PET-OMat-S+D3(BJ) (machine-learned potential) predicts that Sb2Te3 (space group Pnma) has a volume of 31.8 Å³/atom. Measurements on Sb2Te3 (R-3m) find a volume of 31.24 Å³/atom (diffraction).
PET-OMat-S (machine-learned potential) gives Nb2RuCu (space group P4/mmm, #123) (remark: without LO-TO splitting) a highest zone-center phonon of 258 cm-1.